Computed values

| compound | space group | case | theory | remark | result | measured |
|---|---|---|---|---|---|---|
| Pb2SnZr3O9 | P-3m1 | - | PBEsol | - | lowest ω_opt(Γ) (< 0 if imaginary) -150.5 cm-1 | - |
| alpha-MoSi2 | I4/mmm | - | PBEsol | - | formation energy per atom -0.6 eV per atom | formation enthalpy = -137 kJ/mol (give or take 0.016, at 298 K, by combustion calorimetry) |
| rutile (titanium dioxide) | - | biaxially strained by +3% in the (100) plane | PET-MAD-S 1.6 (machine-learned potential) | - | lowest ω_opt(Γ) (< 0 if imaginary) -197.2 cm-1 | - |
| Nb3AsP2 | C2 | - | optB88-vdW | - | average volume per atom 17 A^3/atom | - |
| O6 Pb1 Sr1 Ti2 | P4/mmm | - | GW (G0W0 from PBE) | - | calculated smallest valence-to-conduction band gap at the same k-point 3.206 eV | - |
| O6 Si1 Sn1 Zn2 | R3 | +2.4% (0001) biaxial strain, out-of-plane dimension fixed | PBE+D3(BJ) | - | reciprocal of the direction-averaged inverse hole effective mass 2.952 m0 | - |
| aluminum | Im-3m | - | r2SCAN | - | density of electronic states g(E) within roughly 0.2 eV on either side of the Fermi level 0.398 states/eV per atom; mean Fermi velocity ⟨vF⟩ 16.47 10⁵ m/s | - |
| Cd1 In2 O6 Si1 | P4/mmm | pressure: 16 GPa | LDA | - | average volume per atom 11 A^3/atom | - |
| germanium selenide | - | atomically thin sheet, strained -3% along both in-plane axes | HSEsol | doubtful: the k-points may have missed a band edge, or a crossing of bands | calculated smallest valence-to-conduction band gap at the same k-point 1.008 eV | - |
| Na1 O8 Pd6 Sc1 | Pm-3 | - | PBE | - | bulk elastic modulus 162 GPa | - |
| Ba1 Mo1 O3 | Pm-3m | using the BaPbO3 cell parameters | PBE | - | calculated energy gap 0.0 eV | - |
| Pb2SnTiO6 | P4mm | - | PBEsol+U | - | reciprocal of the direction-averaged inverse hole effective mass 0.675 m0 | - |
| Al1 As3 Ga4 P2 | R3m | biaxially strained by -0.75% in the (0001) plane | PBE+D4 | - | strain energy Es 1.089 meV atom⁻¹; mean in-plane normal stress in the tension-positive convention -1.369 GPa | - |
| C1 Si3 | R3m | - | GFN1-xTB (tight binding) | - | average volume per atom 16 A^3/atom | - |
| W5Mo2C7 | Cm | - | PET-OMAD-S (machine-learned potential) | without LO-TO splitting | top zone-centre optical mode 677 cm-1 | - |
| S3 Se1 W1 Zr1 | P3m1 | - | PBE | - | density of electronic states g(E) within roughly 0.2 eV on either side of the Fermi level 0.284 states/eV per atom | - |